Simulation summary

RPBE run on niobium nitride (NbN) (Fm-3m, #225) finished: volume per atom = 11.0 Å^3/atom [experimental value: volume = 10.52 Å³/atom (diffraction)]
PBE+D3 run on magnesium aluminum oxide Mg3Al2O6 (R3m, #160), biaxially strained by -0.8% in the (0001) plane (remark: doubtful) finished: hole effective mass m_h* harmonically averaged over directions = 4.325 m_e
GGA-PBEsol run on Hg2ZnSeTe2 (I-4m2, #119) finished: volume per atom = 30.4 Å^3/atom
MACE-MPA-0 (machine-learned potential) run on Ti4IrCu3 intermetallic (P4/mmm, #123) finished: enthalpy of formation = -0.27 eV per atom
HSE06@PBE run on hafnium zirconium oxide HfZr3O8 (Pmm2, #25), uniaxial [010] strain of -1.6% finished: calculated E_gap = 6.16 eV
AM05 run on aluminum phosphate (AlPO4) (I-4, #82), uniaxial [110] strain of +1.2% finished: volume per atom = 14.9 Å^3/atom [experimental value: unstrained AlPO4 (P3221): volume = 12.88 Å³/atom (298 K, diffraction)]
GGA-PBEsol run on OsSnS (Pmn21) finished: calculated direct gap E_g,dir = 0.921 eV
GGA-PBEsol run on indium aluminum gallium phosphide In3AlGa2P6 (P31m, #157), biaxially strained by -1% in the (0001) plane finished: lattice constant a = 6.843 Å, cell parameter along the c axis = 6.624 Å, crystallographic density D_x = 4.306 g/cm³, ⟨d_NN⟩ = 2.398 Å, minimum first-shell distance around Ga = 2.355 Å, largest Ga–ligand distance in the first coordination shell = 2.397 Å
GGA-PBE run on zinc-blende CdS (F-43m), at 2 GPa finished: linear birefringence (e-ray index minus o-ray index) = 0.000 [experimental value: CdS (P63mc) at ambient pressure: size of the birefringence = 0.017 (single crystal, at 1400 nm)]
GGA-PBEsol run on HfSnGe2O8 (Cmm2, #35) finished: compression modulus = 214 GPa
GGA-PBE run on lead titanium tin oxide Pb2TiSnO6 (Fm-3m, #225) finished: min. optical phonon freq. at Γ (imag. as negative) = -132.1 1/cm, average high-frequency dielectric constant = 7.093
EAM (force field) run on Fe3Co3Pd2Ni4 intermetallic (Cm, #8), uniaxial [100] strain of +3.6% finished: strain-induced change in total energy = 6.405 meV atom⁻¹, applied uniaxial stress (σ > 0 for tension) = 4.863 GPa
GFN1-xTB (tight binding) run on GeSi2N4 (Imma), +1.12% shear strain between [010] and [001] finished: calculated direct gap E_g,dir = 1.285 eV
GGA-PBEsol run on yttrium gallium nitride YGaN2 (P4/mmm, #123), pressure: 3 GPa finished: volume per atom = 12.2 Å^3/atom
LDA run on cubic cesium lead chloride finished: enthalpy of formation = -1.66 eV per atom
MS2 run on cobalt platinum nickel silicide CoPt2NiSi4 (Pm, #6) finished: average DOS within approximately ±0.2 eV of the Fermi level = 0.293 states/eV per atom
PET-OMat-S (machine-learned potential) run on hafnium zirconium carbide Hf3ZrC4 (R-3m, #166) finished: volume per atom = 12.7 Å^3/atom
PBE+D3(BJ) run on tetradymite-type Sb2SeTe2 (R-3m, #166), uniaxial [11-20] strain of +1.5% (remark: without LO-TO splitting) finished: highest Γ-point phonon frequency = 177 1/cm [experimental value: unstrained Sb2SeTe2 (rhombohedral tetradymite-type, R-3m): highest zone-centre phonon = 168 cm⁻¹ (300 K, polarised micro-Raman)]
GGA-PBEsol run on RuNbO4 (Cmmm) finished: largest Ru–ligand distance in the first coordination shell = 2.008 Å
GGA-PBEsol run on rock-salt silver fluoride (Fm-3m, #225), uniaxial [001] strain of +1.2% (remark: doubtful) finished: average DOS within approximately ±0.2 eV of the Fermi level = 0.233 states/eV per atom
r²SCAN run on Cd4S2TeSe (Amm2) finished: enthalpy of formation = -0.69 eV per atom
GGA-PBE run on potassium scandium hafnium oxide KScHf2O6 (Amm2, #38) finished: enthalpy of formation = -3.14 eV per atom
MACE-MPA-0 (machine-learned potential) run on BiNbO4 (Cmmm) finished: volume per atom = 14.7 Å^3/atom [experimental value: BiNbO4 (P-1): volume = 13.55 Å³/atom (diffraction)]
GGA-PBE run on NbW (Cmmm), on the lattice of VW finished: ⟨d_NN⟩ = 2.653 Å, Nb-site bond length averaged over the 8 nearest neighbours = 2.682 Å